First-principles data

DFT-HSE06 run on cubic BaSrNdSbO₆ in F-43m, no. 216 (remark: 4f levels left out) finished: calculated minimum vertical gap between the valence and conduction bands = 5.38 eV, calculated band gap with SOC = 5.38 eV
DFT-r2SCAN run on B2 MnNi in Pm-3m, neutral Ni vacancy, Ni-rich finished: E_form = 1.1 eV
DFT-r2SCAN run on hcp holmium in P6₃/mmc, no. 194 (remark: 4f moments left out; the magnetic order is undecided) finished: magnetic moment = 0.6 μ_B/atom [observed: saturation moment per atom 10.34 μB (magnetization)]
DFT-r2SCAN run on CsNi2As2 in C2/m finished: calculated bandgap energy = 0.0 eV
DFT-r2SCAN run on tetragonal Li₃Pd₃Be₂ in P4mm, no. 99 finished: magnetic moment = 0.0 μ_B/atom
the study of a defect (r2SCAN, against HSE06's band edges) run on trigonal Ca₂MgO₃ in P-3m1, no. 164, native Ca interstitial (Caᵢ) finished: formation energy of the defect with the Fermi level at mid-gap, under growth conditions that favour it = 4.03 eV, interstitial formation energy at mid-gap (elemental reference) = 3.54 eV
DFT-r2SCAN run on V3Mn2Ru in P4/mmm finished: largest atomic magnetic moment = 2.79 μB, saturation magnetic polarisation Js = 0.01 T, Fermi-level spin polarization magnitude = 5 %
RPBE run on rhombohedral HfZrN₂ (10-14) in R-3m, no. 166 (remark: on (10−14), O next to Hf, H to N) finished: final-state energy EFS for H₂O dissociation (adjacent fragments, RPBE) = -0.50 eV
DFT-HSE06 run on HfTaN3 in Pnma finished: calculated minimum vertical gap between the valence and conduction bands = 0.53 eV, calculated band gap with SOC = 0.55 eV
DFT-r2SCAN run on Ta2NbC2 in R-3m, (01-18) surface finished: E_surf = 2.5 J/m2
DFT-r2SCAN run on HfZr4N6 in Cmcm finished: mean atomic volume = 12 Å³/atom
DFT-r2SCAN run on Zr2Fe3Si in Cmcm finished: largest atomic magnetic moment = 2.47 μB, saturation magnetic polarisation Js = 0.00 T, Fermi-level spin polarization magnitude = 0.00 %, ferromagnetic stabilization energy relative to the lowest competing magnetic order = -12 meV per magnetic atom
r2SCAN+rVV10 run on orthorhombic Tl₂SnTe₃ (001) in Pnma, no. 62 (remark: perhaps lowered by a distortion) finished: E_surf = 0.3 J/m2
r2SCAN+U run on olivine-type CaMnGeO₄ finished: largest atomic magnetic moment = 4.28 μB, saturation magnetic polarisation Js = 0.00 T, ferromagnetic stabilization energy relative to the lowest competing magnetic order = -4 meV per magnetic atom
DFT-r2SCAN run on tetragonal CaAg₅In (112) in I-4m2, no. 119 finished: WF = 3.8 eV
DFT-HSE06 run on ZrP2O7 in Pnnm finished: mean atomic volume = 16 Å³/atom [observed: ZrP2O7 (Pbca): volume 14.01 Å³/atom (diffraction)]
r2SCAN+rVV10 run on orthorhombic Sr₂MnAs₂ in Cmc2₁, no. 36 finished: G-modulus = 28 GPa, E-modulus = 70 GPa
r2SCAN+rVV10 run on antifluorite Mg2Ge in Fm-3m finished: G-modulus = 50 GPa, E-modulus = 116 GPa [observed: shear modulus 46.9 GPa (single crystal, isotropic average of measured single-crystal elastic constants)]
DFT-HSE06 run on orthorhombic Na₂MnF₈ in Pnma, no. 62 finished: calculated bandgap energy = 2.0 eV
DFT-HSE06 run on monoclinic CH₃ON₅ in Cc, no. 9 finished: calculated minimum vertical gap between the valence and conduction bands = 4.49 eV
DFT-r2SCAN run on hexagonal Sr₇Ag₃ in P6₃mc, no. 186 finished: formation energy per atom = -0.2 eV per atom
DFT-r2SCAN run on CuAu in Imma, (011) surface finished: E_surf = 1.3 J/m2
DFT-PBEsol run on monoclinic Hf₃NiGe₃ in C2/m, no. 12 finished: mean atomic volume = 17 Å³/atom
r2SCAN+rVV10 run on triclinic CsSnS₃ in P-1, no. 2 finished: crystal density = 3.83 g/cm3, energy relative to competing phases = -13 meV/atom, E_coh per atom = 3.57 eV per atom [observed: density 3.78 g/cm³ (triclinic, single crystal, calculated from X-ray cell)]
DFT-r2SCAN run on tetragonal W₂MnB₂ in P4/mbm, no. 127 finished: largest atomic magnetic moment = 2.43 μB, saturation magnetic polarisation Js = 0.00 T, Fermi-level spin polarization magnitude = 0.00 %, ferromagnetic stabilization energy relative to the lowest competing magnetic order = -37 meV per magnetic atom
HSEsol run on triclinic Ag₁₆In₈Al₈TeSe₃₁ in P1, no. 1 finished: calculated band gap with SOC = 1.43 eV, crystal density = 5.49 g/cm3, energy relative to competing phases = 4 meV/atom
r2SCAN+rVV10 run on triclinic NbSe₅ in P-1, no. 2 finished: crystal density = 5.41 g/cm3, energy relative to competing phases = 134 meV/atom, E_coh per atom = 3.79 eV per atom
r2SCAN+U run on orthorhombic IrVO₅ in Pnma, no. 62 finished: bulk modulus = 101 GPa
RPA, on RPBE's structures run on orthorhombic Ta₂Ni₃Ru₃ (001) in Pmmm, no. 47 finished: RPA adsorption energy of CO = -1.90 eV
TASK run on Ta3N5 in Cmcm finished: calculated energy difference ΔEg between the smallest direct and fundamental band gaps in TASK = 0.23 eV
r2SCAN+U run on monoclinic LuMoO₄ in C2/c, no. 15 finished: formation energy per atom = -2.9 eV per atom
DFT-r2SCAN run on cubic Hf₂TcPd in Fm-3m, no. 225, O interstitial (Oᵢ) finished: E_bind (single O interstitial) = 3.04 eV, effective volume of one added oxygen atom = 8.6 Å³, change in total magnetization of the cell upon insertion of one O atom = 0.00 μB